Computed values

1. trigonal NiFeMn (space group P3m1), -0.75% strain applied along the [0001] axis: PBEsol volume 10.1 Å³ per atom
2. InGaAlP3 (space group P3m1), P3m1 order with 0% unlike pairs: MACE-MPA-0 (machine-learned potential) volume 22.7 Å³ per atom
3. monoclinic Mn4ScEuP4 (space group P2/m), +0.8% strain applied along the [010] axis: PBEsol volume 15.4 Å³ per atom
4. hexagonal Ge2SiC (space group P-6m2), at 1.5 GPa: r2SCAN+D3(BJ) volume 20.2 Å³ per atom
5. orthorhombic GaPt2La2As (space group Imm2): optB88-vdW volume 23.5 Å³ per atom
6. Sb2S3 (space group R-3m), +2.4% biaxial strain in the (0001) plane: PBE+D3(BJ) volume 24.1 Å³ per atom [experiment: unstrained Sb2S3 (Pnma): volume 24.16 Å³/atom (diffraction)]
7. rhombohedral Ga2AlScN4 (space group R3m), ε_biax = +0.8% in the (0001) plane: vdW-DF volume 10.4 Å³ per atom
8. orthorhombic ordered In0.5Al0.5Sb (space group Pmn21): PET-OMAD-S+D3(BJ) (machine-learned potential) volume 30.6 Å³ per atom
9. Si, at 1.5 GPa: LDA volume 19.5 Å³ per atom [experiment: Si (Fd-3m) at ambient pressure: volume 20.02 Å³/atom (300 K, diffraction)]
10. hexagonal SnO2 (space group P6422): LDA volume 22.2 Å³ per atom [experiment: SnO2 (P42/mnm): volume 11.92 Å³/atom (diffraction)]
11. monoclinic GaInCu2Se4 (space group C2): PBE volume 24.1 Å³ per atom
12. hexagonal Cr2Nb2C3Sn (space group P63/mmc): PBE volume 12.4 Å³ per atom
13. cubic TiBaO3 (space group Pm-3m), ε_biax = +1.2% in the (001) plane: rigid-ion Morse (force field) volume 13.0 Å³ per atom [experiment: unstrained TiBaO3 (Pm-3m): volume 12.87 Å³/atom (diffraction)]
14. C49 HfGe2, ε_biax = -0.5% in the (001) plane: r2SCAN volume 17.6 Å³ per atom [experiment: unstrained HfGe2 (Cmcm): volume 18.03 Å³/atom (diffraction)]
15. LaInO3 (space group R-3c), -2% uniaxial strain along [0001]: PBEsol volume 13.8 Å³ per atom [experiment: unstrained LaInO3 (Pnma): volume 13.97 Å³/atom (295 K, diffraction)]
16. monoclinic SnSi2O6 (space group C2): rigid-ion Morse (force field) volume 14.8 Å³ per atom
17. monoclinic InLu3N4 (space group C2/m), C2/m site ordering, fraction of unlike pairs = 42%: PBEsol volume 13.0 Å³ per atom
18. tetragonal PbBr2 (space group P42/mnm): SevenNet-0 (machine-learned potential) volume 40.1 Å³ per atom [experiment: PbBr2 (Pnma): volume 30.34 Å³/atom (diffraction)]
19. tetragonal AlMn2ScAs (space group I4mm), ferromagnetic (001) sheets with alternating magnetization: PBEsol volume 15.3 Å³ per atom
20. trigonal Ca2SrCO (space group P3m1): PBEsol volume 24.6 Å³ per atom
21. tetragonal LiKH2S2 (space group P-4m2), at 8 GPa: PET-OMAD-S (machine-learned potential) volume 14.3 Å³ per atom
22. wurtzite InAs: r2SCAN volume 28.5 Å³ per atom [experiment: InAs (F-43m): volume 27.79 Å³/atom (diffraction)]
23. ReMo3Se8 (space group Imm2): GFN1-xTB (tight binding) (remark: doubtful: it relaxed to a cell whose proportions differ from the given one's by over 8%) volume 19.8 Å³ per atom
24. orthorhombic MgSiN2 (space group Pna21), ε_biax = -1% in the (010) plane: MACE-MPA-0 (machine-learned potential) volume 10.7 Å³ per atom
25. hexagonal ordered InSe0.5S0.5 (space group P-6m2), P-6m2 site ordering, fraction of unlike pairs = 0%: PBE+D3(BJ) volume 27.7 Å³ per atom
26. B2 BeNi: LDA volume 8.3 Å³ per atom
27. Ti2Ta2NbVC6 (space group Amm2): CHGNet 0.3.0 (machine-learned potential) volume 10.7 Å³ per atom
28. tetragonal RuNb (space group P4/mmm), at 3 GPa: optB88-vdW volume 15.9 Å³ per atom [experiment: RuNb (P4/mmm) at ambient pressure: volume 15.88 Å³/atom (diffraction)]
29. orthorhombic CuCoGe2 (space group Pmn21), ε_biax = +0.5% in the (100) plane: SevenNet-0 (machine-learned potential) volume 14.0 Å³ per atom
30. orthorhombic Sn5MgSe6 (space group Cmm2): PET-MAD-S 1.6 (machine-learned potential) volume 28.1 Å³ per atom
31. monoclinic ordered CdS0.75Se0.25 (space group Cm), at 6 GPa: Stillinger-Weber (force field) volume 23.3 Å³ per atom
32. orthorhombic GeZnSnO4 (space group Pmma): PBE volume 13.5 Å³ per atom